DFT results

tetragonal Zn2MgPSb (space group P4mm)
functional: PET-OMat-S (machine-learned potential)
energy of formation: -0.08 eV per atom

CsCl-type cesium bromide (space group Pm-3m)
functional: DFT-PBE
energy of formation: -1.85 eV per atom
experimental value: formation enthalpy -405.8 kJ/mol (298.15 K, evaluated thermochemical data)

orthorhombic WHf2 (space group Fmmm)
functional: MACE-MPA-0 (machine-learned potential)
energy of formation: 0.15 eV per atom

alpha-tin selenide (space group Pnma)
functional: DFT-PBE
remark: doubtful: it includes the strain energy of another functional's geometry
energy of formation: -0.43 eV per atom
experimental value: formation enthalpy -88.7 kJ/mol (298.15 K)

tetragonal MoNi (space group P4/mmm)
functional: DFT (LDA)
remark: doubtful: it includes the strain energy of another functional's geometry
energy of formation: 0.00 eV per atom

hexagonal CrTiSb (space group P-62m)
functional: DFT-PBE
energy of formation: -0.12 eV per atom

rhombohedral InSc2Y2N5 (space group R3m)
functional: DFT-PBEsol
energy of formation: -1.52 eV per atom

tetragonal ZnBeO2 (space group I-42d)
functional: SevenNet-0 (machine-learned potential)
energy of formation: -2.10 eV per atom

Mo4SSe6Te (space group Pm)
functional: DFT (LDA)
remark: doubtful: it includes the strain energy of another functional's geometry
energy of formation: -0.71 eV per atom

trigonal Nb4BCP2 (space group P-3m1)
functional: DFT-PBEsol
energy of formation: -0.92 eV per atom

trigonal Ca2Mg4AsBi3 (space group P3m1)
functional: DFT-PBEsol
energy of formation: -0.64 eV per atom

monoclinic NiPd2Co (space group P2/m)
functional: PET-OMat-S (machine-learned potential)
energy of formation: 0.08 eV per atom